C16H11ClO (P1), +1.5% uniaxial strain along [010] by r2SCAN+D3(BJ) → calculated VBM–CBM gap 2.40 eV
SrV2O6 (P-31m) by DFT (PBEsol) (remark: doubtful) → m_e* 1.63 m0
BNi6Sc2 (Fm-3m), +1.6% uniaxial strain along [110] by DFT (PBEsol) → volume 11.6 Å3/atom
Mo2Ta3W3 (Immm), +1.2% uniaxial strain along [001] by HISS → volume 16.4 Å3/atom
Mg3SeSnTe3 (R3m) by DFT (PBEsol) → volume 25.9 Å3/atom
AsMn3 (Pm-3n) by HSE06 hybrid DFT → density of electronic states g(E) within roughly 0.2 eV on either side of the Fermi level 0.518 states/eV per atom, electron spin polarization in an energy window around E_F -58.75 %, largest on-site spin moment 3.389 μB
Co2Mg2Si (P4/mbm), on the lattice of Mg2Co2Ge by PBEsol+SOC → density of electronic states g(E) within roughly 0.2 eV on either side of the Fermi level 0.764 states/eV per atom
Pt3S3Se2Te (P3m1) by optPBE-vdW → density of electronic states g(E) within roughly 0.2 eV on either side of the Fermi level 0.575 states/eV per atom
zirconia (ZrO2) (P3121) by DFT (PBEsol) → ΔH_f -3.17 eV per atom; vs observed: ZrO2 (α, P21/c): formation enthalpy = -1097.5 kJ/mol (298 K)
CuRhTi4 (Cmmm), on the lattice of Hf4RhCu by DFT (PBEsol) → calculated VBM–CBM gap 0.00 eV
B2Al3As4Sb (Imm2) by PET-OMat-S (machine-learned potential) → Voigt–Reuss–Hill shear modulus 45.63 GPa, polycrystalline Young's modulus (Hill) 114.6 GPa, ν_VRH 0.256, estimated Vickers hardness (empirical correlation) 6.890 GPa, longitudinal sound speed in the polycrystalline material 5.740 km s⁻¹, transverse sound velocity v_t of the polycrystalline aggregate 3.288 km s⁻¹
LaSnSbO6 (P-31c) by DFT (PBEsol) → m_e* 0.45 m0
zinc-blende Si0.5Sn0.5, -0.75% biaxial strain in the (111) plane by HSE06 hybrid DFT → calculated minimum direct band gap 1.509 eV, harmonic mean of the directional hole effective masses 0.138 m0, strain energy 1.539 meV atom⁻¹, average of the two in-plane principal stresses (tension taken as positive) -1.189 GPa
AlBN2 (Pmm2), at 4 GPa by rev-vdW-DF2 → m_e* 0.64 m0
AlB2-type CrB2 (P6/mmm) by PET-OMat-S (machine-learned potential) → bulk modulus K 271 GPa; vs observed: bulk modulus = 230 GPa (powder, high-pressure X-ray diffraction)
Cs4N8Nb3Ta (P-4) by DFT (PBEsol) → volume 20.7 Å3/atom